Task: estimate the SevenNet-0 (machine-learned potential) result for Cr3In in Pm-3n (remark: without LO-TO splitting).
Answer: ω_max(Γ) 281 cm-1

Task: estimate the HSE06@PBE result for Ca4PdO6 in R-3c.
Answer: calculated VBM–CBM gap 3.64 eV

Task: estimate the WC result for YNiMn in Pmma, orthorhombic.
Answer: density of electronic states g(E) within roughly 0.2 eV on either side of the Fermi level 1.216 states/eV per atom

Task: estimate the MACE-MPA-0 (machine-learned potential) result for PtCo₃Al₄ in Im3̄m, cubic (remark: without LO-TO splitting).
Answer: ω_max(Γ) 373 cm-1

Task: estimate the PET-OMat-S (machine-learned potential) result for MnBi₂O₆ in P3̄1m, trigonal (remark: not the ground state).
Answer: cell volume per atom 14.0 A^3/atom

Q: What does DFT (r2SCAN) give for PdNiPtSi₂ in Pmc2₁, orthorhombic (biaxially strained by +2.4% in the (100) plane)?
A: The density of electronic states g(E) within roughly 0.2 eV on either side of the Fermi level is 0.193 states/eV per atom, the strain energy is 7.864 meV/atom and the ⟨σ∥⟩ (tension positive) is 3.985 GPa.

Q: What does hybrid DFT (HSE06) give for Na2Cd2GeSn in P-6m2?
A: The calculated VBM–CBM gap is 0.00 eV.

Task: estimate the DFT (LDA) result for MnCu14Ge in P4/mmm (remark: doubtful: it includes the strain energy of another functional's geometry).
Answer: formation enthalpy 0.08 eV/atom

Q: What does DFT (PBEsol) give for Ge₃Si₄C₃ in R3m, rhombohedral?
A: The formation enthalpy is 0.44 eV/atom.

Task: estimate the DFT (LDA) result for BeZnSn₂As₄ in I4̄2m, tetragonal.
Answer: energy at which optical absorption first reaches 10 per micrometre 1.395 eV, reflectance at 589 nm 40.69 %, real refractive index (589 nm) 3.917, optical extinction coefficient at a wavelength of 589 nm 1.497, real refractive index (193 nm) 1.039 and optical extinction coefficient at a wavelength of 193 nm 2.331

Q: What does EV93 give for CdZnTe₂ in P3m1, trigonal?
A: The calculated VBM–CBM gap is 1.30 eV.

Q: What does PBEsol+DMFT give for ScPdNS in P4/mmm, tetragonal?
A: The largest long-lived d-shell local moment in the paramagnetic state is 0.059 Bohr magnetons, the max. d-shell μ_inst is 0.910 Bohr magnetons and the mass enhancement m*/m is 1.080.

Task: estimate the HISS result for Ba₂Ag₆In in P3̄m1, trigonal.
Answer: density of electronic states g(E) within roughly 0.2 eV on either side of the Fermi level 0.400 states/eV per atom

Q: What does SevenNet-l3i5 (machine-learned potential) give for BaAl₂Sn₂O₈ in P3̄, trigonal?
A: The formation enthalpy is -2.29 eV/atom.

Task: estimate the PBE0 result for MgZrO₃ in P4mm, tetragonal.
Answer: calculated minimum vertical band gap 4.922 eV

Task: estimate the r2SCAN-L result for CoAu6 in R-3m.
Answer: density of electronic states g(E) within roughly 0.2 eV on either side of the Fermi level 0.467 states/eV per atom, spin polarisation in the vicinity of the Fermi level -42.00 % and largest on-site spin moment 1.903 Bohr magnetons

Experimentally, SrPbF6 (P42/mmc) has a volume of 15.20 Å³/atom (diffraction).
Q: What does DFT (PBEsol) give for SrPbF₆ in R3̄, rhombohedral?
A: The cell volume per atom is 20.8 A^3/atom.

Task: estimate the PET-OMat-S (machine-learned potential) result for Mo₂CrMn₃ in R3̄m, rhombohedral (remark: without LO-TO splitting).
Answer: ω_max(Γ) 358 cm-1

Task: estimate the N12 result for Zr₃TiN in Pm3̄m, cubic.
Answer: formation enthalpy -0.70 eV/atom

Q: What does r2SCAN+D3(BJ)-ATM give for C₅H₄I₂OS₂ in C2/c, monoclinic?
A: The formation enthalpy is -0.17 eV/atom.

Task: estimate the WC result for NaAlGeSe₄ in I4̄, tetragonal.
Answer: cell volume per atom 26.4 A^3/atom

Task: estimate the DFT (PBEsol) result for PbSi₆CGe₆ in R3m, rhombohedral.
Answer: cell volume per atom 20.8 A^3/atom

Task: estimate the DFT (r2SCAN) result for TaNb₄ in I4/m, tetragonal.
Answer: length of lattice vector a 7.381 Å, c lattice constant 3.303 Å, density 10.20 g/cm3 and mean distance to the closest neighbouring atom 2.838 Å

Q: What does DFT (PBEsol) give for ZrTa₃Si₃Ge in Pm, monoclinic?
A: The formation enthalpy is -0.51 eV/atom.

Task: estimate the r2SCAN+D3(BJ) result for C4H4S2 in P21 (remark: doubtful: two programs disagree under rVV10).
Answer: hole effective mass mh* harmonically averaged over directions 3.562 m0

Q: What does TASK give for Pb3Hg2Te5 in R-3m?
A: The density of electronic states g(E) within roughly 0.2 eV on either side of the Fermi level is 0.178 states/eV per atom.

Task: estimate the HSE06+D3(BJ) result for CH₈N₄O₄Te in P1̄, triclinic (biaxially strained by -2% in the (100) plane).
Answer: me* 0.91 m0

Q: What does DFT (r2SCAN) give for Ru₅Al₂ in R3̄m, rhombohedral?
A: The density of electronic states g(E) within roughly 0.2 eV on either side of the Fermi level is 0.712 states/eV per atom, the spin polarisation in the vicinity of the Fermi level is 5.20 % and the largest on-site spin moment is 1.507 Bohr magnetons.

Q: What does DD-PBE0 give for cubic ZnO₂ (+3% strain applied along the [110] axis)?
A: The energy at which optical absorption first reaches 10 per micrometre is 5.276 eV, the reflectance at 589 nm is 8.417 %, the real refractive index (589 nm) is 1.817, the optical extinction coefficient at a wavelength of 589 nm is 0.000, the real refractive index (193 nm) is 1.997 and the optical extinction coefficient at a wavelength of 193 nm is 0.273.

Task: estimate the DFT (PBEsol) result for NaGeP in R3m, rhombohedral.
Answer: cell volume per atom 21.4 A^3/atom

Q: What does vdW-DF2 give for Li2TlGaSe4 in I-42m (+3% shear strain between [001] and [110])?
A: The calculated VBM–CBM gap is 0.69 eV.

Q: What does PBEsol+DMFT give for Co2AgS4 in Fd-3m (at 5 GPa)?
A: The largest long-lived d-shell local moment in the paramagnetic state is 0.086 Bohr magnetons, the max. d-shell μ_inst is 1.309 Bohr magnetons and the mass enhancement m*/m is 1.113.